Calculated properties

In experiments on Li (Im-3m), the bulk modulus is 11.1 GPa (polycrystal, 295 K, ultrasonic pulse-echo). rev-vdW-DF2 predicts that Li in Im-3m has a bulk modulus of 14 GPa.
r2SCAN predicts that SrRh2SnP in P4/nmm has a bulk modulus of 117 GPa.
When Rb (Im-3m) is measured, the bulk modulus is 2.5 GPa (bcc). AM05 predicts that Rb in Im-3m has a bulk modulus of 3 GPa.
Experiment gives GeTe (R3m) a bulk modulus of 35 GPa (synchrotron powder XRD in a diamond anvil cell). r2SCANh, Reuss's bound, as under hydrostatic pressure predicts that alpha-GeTe in R3m has a bulk modulus of 27 GPa.
In experiments on MgCu2 (Fd-3m), the bulk modulus is 88.8 GPa (single crystal, 200 K, adiabatic, from single-crystal elastic constants). AM05 gives MgCu2 in Fd-3m a bulk modulus of 101 GPa.
r2SCAN+rVV10 gives NbI3 in C2/c a bulk modulus of 14 GPa.
r2SCAN predicts that Ti4Mn3Al in P4/mmm has a bulk modulus of 132 GPa.
r2SCAN gives Co7Ni9 in Pm-3m a bulk modulus of 196 GPa.
r2SCAN predicts that Fe6GaB2 in Immm has a bulk modulus of 184 GPa.
In experiments on Y (P63/mmc), the bulk modulus is 41.3 GPa (275 K). BEEF-vdW gives hcp Y a bulk modulus of 43 GPa.
r2SCAN gives LaAuSb2 in P4/nmm a bulk modulus of 68 GPa.
r2SCAN predicts that HfMnIr2 in Fm-3m has a bulk modulus of 216 GPa.